With PBEsol, we obtain for cubic Pd1 Sb1 V6 (Pm-3) a near-EF spin polarization of -1.49 %, a GH of 52.31 GPa, a VRH Young's modulus of 144.1 GPa, a single-crystal elastic constant C11 of 311.3 GPa, a single-crystal elastic constant C12 of 137.7 GPa and a single-crystal elastic constant C44 of 36.80 GPa.
Calculations on Sc3Au2Zn3 (P-62m) with HSE12s yield a volume of 19.4 A^3/atom.
With PET-OMat-S (machine-learned potential), we obtain for trigonal ordered In0.25Ga0.75P0.75Sb0.25 (P3m1) (+1.6% biaxial strain parallel to (11-20), zero out-of-plane strain) a strain energy per atom of 5.486 meV atom⁻¹ and an average in-plane stress (tensile positive) of 2.167 GPa.
With r2SCAN, we obtain for tetragonal Fe2B (I4/mcm) a unit-cell parameter a of 5.090 Å, a unit-cell parameter c of 4.238 Å, a density ρ of 7.412 g/cm³ and a mean nearest-neighbour distance of 2.154 Å. Measurements on it find a = 5.109, c = 4.249 Å and a density of 7.43 g/cm³.
Calculations on monoclinic Cs2 Li2 O4 Pt1 (C2/m) with r2SCAN yield a density ρ of 6.811 g/cm³, a mean nearest-neighbour distance of 2.150 Å, a unit-cell parameter a of 12.74 Å, a b lattice parameter of 3.383 Å, a unit-cell parameter c of 6.396 Å and a lattice angle β of the conventional cell of 107.6 deg.
With optB88-vdW, we obtain for Zn4SSe2Te (R3m) a calculated band gap of 0.00 eV.
Calculations on hexagonal Ir3 V1 (P63/mmc) with PET-OMat-S (machine-learned potential) yield a volume of 14.1 A^3/atom. Experiment gives Ir3 V1 (Pm-3m) a volume of 13.83 Å³/atom (diffraction).
With r2SCAN, we obtain for AuInPd2 (P4/mmm) a mean density of states in a window of roughly ±0.2 eV centred on EF of 0.280 states/eV per atom, a polarization-averaged intraband plasma energy of 6.181 eV, an unscreened plasma energy in the basal plane of 6.693 eV, an intraband plasma energy for polarisation parallel to the c axis of 5.000 eV, a ρ0λ averaged over transport directions of 12.52 10⁻¹⁶ Ω m² and a basal-plane ρλ of 10.67 10⁻¹⁶ Ω m².
With LDA, we obtain for Sc2InGaO6 (P-3m1) (-2% uniaxial strain along [0001]) a calculated direct gap Eg,dir of 2.052 eV.
Calculations on Ir2CuAl (P4/mmm) with r2SCAN yield an ab-plane electron-phonon resistivity at 300 K of 17.98 μΩ·cm, a ρc (phonon-limited, 300 K) of 17.31 μΩ·cm, a λ of 0.353 and a 300 K electron mean free path of 5.137 nm.
With PBEsol, we obtain for cubic Ca1 Ga1 Sr1 Zn1 (F-43m) a mean density of states in a window of roughly ±0.2 eV centred on EF of 0.654 states/eV per atom, a GH of 22.66 GPa, a VRH Young's modulus of 56.06 GPa, a single-crystal elastic constant C11 of 53.16 GPa, a single-crystal elastic constant C12 of 26.72 GPa and a single-crystal elastic constant C44 of 32.51 GPa.
With PBEsol, we obtain for orthorhombic Pt1 Ru1 Si2 Ti2 (Pmn21) (remark: without LO-TO splitting) a highest-frequency Γ mode without LO–TO splitting of 438 1/cm.